compound, symmetry, case, functional, remark, result, experiment
Co3FeSe4S4, "C2/m, no. 12", -, DFT-HSE06, -, theoretical electronic band gap 0.00 eV, -
NaNbWO6, "P-421m, no. 113", under biaxial strain of -1% in the (001) plane, GW (G0W0@HSE06), -, theoretical electronic band gap 4.35 eV, -
Ba2CaO3, "P-3m1, no. 164", -, DFT-r2SCAN, -, V/N 18.6 Å³/atom, -
K2GeCl6, "I4/m, no. 87", -, revTPSS, -, V/N 26.1 Å³/atom, -
Pb4H6Cl10Si4, "P-1, no. 2", at a pressure of 1.5 GPa, rVV10, -, effective mass of electrons 0.50 m₀, -
silica (SiO2), "Ia-3d, no. 230", under biaxial strain of -0.75% in the (111) plane, DFT-r2SCAN, -, V/N 17.1 Å³/atom, unstrained SiO2 (P3121): volume 12.58 Å³/atom (diffraction)
Pd3Co3Ni, "I4mm, no. 107", -, DFT-r2SCAN, -, mean density of states in a window of roughly ±0.2 eV centred on EF 0.841 states/eV per atom; spin polarisation in the vicinity of the Fermi level -64.63 %; max. atomic spin moment ms 2.158 μ_B, -
Mn2Fe4CoNi5, "Pmm2, no. 25", +0.5% strain applied along the [010] axis, DFT-PBEsol, -, first-shell Co bond distance (max.) 2.482 Å; avg. transverse strain εT -0.195 %, -
Rb2SnBr2I2, I4/mmm, -, LAK, -, hole conductivity effective mass (directional harmonic mean) 0.210 m₀, -
WAl5, R32, +1% biaxial strain in the (10-10) plane, DFT-r2SCAN, -, lattice parameter c 13.26 Å; calculated density 5.752 g/cm3; mean nearest-neighbour (NN) spacing 2.729 Å; shortest bond length from W to its first coordination sphere 2.734 Å; first-shell W bond distance (max.) 2.846 Å; strain along the (10-10) plane normal -0.559 %, "unstrained WAl5 (δ, hexagonal MoAl5-type): density 5.71 g/cm³ (X-ray)"
TaNbSn4, "I422, no. 97", under biaxial strain of +4.5% in the (110) plane, HSE12s, -, V/N 23.6 Å³/atom, -
manganese monogermanide (MnGe), "P6/mmm, no. 191", -, DFT-r2SCAN, -, total magnetic moment per atom 1.10 μ_B/atom, "MnGe (cubic B20 (FeSi type), P213): saturation moment per atom 1 μB (ceramic, high-field magnetisation)"
2H-BaNiO3, P63/mmc, -, DD-r2SCANH, -, theoretical minimum direct band gap 3.751 eV, -
Zr2Nb2B3, "C2/m, no. 12", with the lattice vectors of Zr2Nb2C3, DFT-HSE06, -, theoretical electronic band gap 0.00 eV, -
C7BrF4N, "Pna21, no. 33", at a pressure of 1 GPa, DFT (LDA), -, hole conductivity effective mass (directional harmonic mean) 2.956 m₀, -
RhMnNi2Se8, "C2/m, no. 12", -, r2SCAN+rVV10, not the ground state, total magnetic moment per atom 0.24 μ_B/atom, -